[hybrid DFT (HSE06)] Rb4Si5O12 (P42/n): calculated minimum direct band gap = 6.28 eV, bandgap calculated with spin–orbit coupling (SOC) = 6.28 eV
[rev-vdW-DF2] SrTlSb₃Si₂O₁₃ (P3̄1m, #162): calculated minimum direct band gap = 3.03 eV
[hybrid DFT (HSE06)] Mo₄RhCr₃Cu₆O₂₄ (P1, #1): calculated minimum direct band gap = 1.81 eV
[DFT (r2SCAN)] Ga₃In₈AuCs₈ (R3̄c, #167): calculated minimum direct band gap = 0.84 eV
[hybrid DFT (HSE06)] rock salt lead selenide: calculated minimum direct band gap = 0.79 eV, bandgap calculated with spin–orbit coupling (SOC) = 0.22 eV; vs experimental value: smallest direct gap = 0.29 eV (rocksalt, 300 K), band gap = 0.26 eV (rocksalt, direct)
[r2SCAN0] HgSiO₃ (P6₃/m, #176): calculated minimum direct band gap = 5.57 eV, density = 5.03 g/cm3, energy above the convex hull of competing phases = 123 meV atom⁻¹
[HSE06+D3] Y2TeSe2 (Immm): calculated minimum direct band gap = 2.45 eV, density = 5.10 g/cm3, energy above the convex hull of competing phases = 80 meV atom⁻¹
[hybrid DFT (HSE06)] CaZrO2 (P63/mmc): calculated minimum direct band gap = 1.36 eV
[hybrid DFT (HSE06)] Se8S (C2): calculated minimum direct band gap = 1.65 eV
[HSEsol] Cd₄Se₃S (Pmn2₁, #31): calculated minimum direct band gap = 1.62 eV, bandgap calculated with spin–orbit coupling (SOC) = 1.51 eV, density = 5.51 g/cm3, energy above the convex hull of competing phases = 2 meV atom⁻¹
[r2SCAN+rVV10] VLi₃S₄ (P4̄3m, #215): calculated minimum direct band gap = 2.41 eV
[hybrid DFT (HSE06)] BaZnOS (barium zinc oxysulfide) (Cmcm, #63): calculated minimum direct band gap = 3.65 eV, density = 5.32 g/cm3, energy above the convex hull of competing phases = 2 meV atom⁻¹
[HSE06+D3] BeHgTe₂ (I4̄2d, #122): calculated minimum direct band gap = 1.91 eV, bandgap calculated with spin–orbit coupling (SOC) = 1.61 eV, density = 7.29 g/cm3, energy above the convex hull of competing phases = 11 meV atom⁻¹
[hybrid DFT (HSE06)] NaSiB₃ (R3̄m, #166): calculated minimum direct band gap = 3.56 eV
[hybrid DFT (HSE06)] TlNpO4 (P21/c): calculated minimum direct band gap = 2.89 eV, bandgap calculated with spin–orbit coupling (SOC) = 2.35 eV
[hybrid DFT (HSE06)] SnNaP (P6₃mc, #186): calculated minimum direct band gap = 1.80 eV
[hybrid DFT (HSE06)] NbFeSb (niobium iron antimonide) (F4̄3m, #216): calculated minimum direct band gap = 2.12 eV, bandgap calculated with spin–orbit coupling (SOC) = 1.25 eV; vs experimental value: band gap = 0.51 eV (at an unstated temperature, from high-temperature transport measurements)
[hybrid DFT (HSE06)] In₄ZnON₄ (R3m, #160): calculated minimum direct band gap = 0.49 eV
[hybrid DFT (HSE06)] Sn₄Bi₄BaO₁₅ (Cmc2₁, #36): calculated minimum direct band gap = 2.40 eV
[hybrid DFT (HSE06)] AlAsO₄ (aluminum arsenate) (I4̄, #82): calculated minimum direct band gap = 6.61 eV, bandgap calculated with spin–orbit coupling (SOC) = 6.61 eV
[r2SCAN+rVV10] NbTlO₂F₂ (Pc, #7): calculated minimum direct band gap = 3.21 eV
[hybrid DFT (HSE06)] (NO)(PF₆) (nitrosonium hexafluorophosphate) (P1̄, #2): calculated minimum direct band gap = 4.89 eV
[r2SCANh] SiSe (silicon monoselenide) (C2/m, #12): calculated minimum direct band gap = 0.71 eV, density = 3.23 g/cm3, energy above the convex hull of competing phases = 96 meV atom⁻¹
[r2SCAN0] Rb2Si4O9 (P-1): calculated minimum direct band gap = 7.08 eV, density = 2.76 g/cm3, energy above the convex hull of competing phases = 24 meV atom⁻¹; vs experimental value: Rb2Si4O9 (amorphous): density = 2.862 g/cm³
[HSE06+D3] SiN (silicon mononitride) (P6₃/mmc, #194): calculated minimum direct band gap = 3.80 eV, density = 3.13 g/cm3, energy above the convex hull of competing phases = 302 meV atom⁻¹; vs experimental value: SiN (phase not stated): density = 3.17 g/cm³ (silicocyanogen, (Si2N2)x)
[hybrid DFT (HSE06)] MoO₃ (molybdenum trioxide) (C2/m, #12): calculated minimum direct band gap = 4.48 eV; vs experimental value: MoO3 (orthorhombic alpha-MoO3, Pnma): smallest direct gap = 3.2 eV (nanostructure, diffuse reflectance spectroscopy)
[hybrid DFT (HSE06)] Pb7Bi4Te13 (P-1): calculated minimum direct band gap = 1.03 eV
[hybrid DFT (HSE06)] Cu₂GeO₃ (Cm, #8), NM calculation: calculated minimum direct band gap = 1.88 eV, density = 6.24 g/cm3
[hybrid DFT (HSE06)] CuFeSe₂ (copper iron selenide) (P4̄m2, #115): calculated minimum direct band gap = 1.46 eV
[hybrid DFT (HSE06)] Ti2NbFe2NiAs3 (I-4m2): calculated minimum direct band gap = 1.82 eV
[hybrid DFT (HSE06)] Al₂Si₇C₇N₂ (Cmc2₁, #36): calculated minimum direct band gap = 3.82 eV
[hybrid DFT (HSE06)] BaPbHfTiS6 (P21/m): calculated minimum direct band gap = 1.38 eV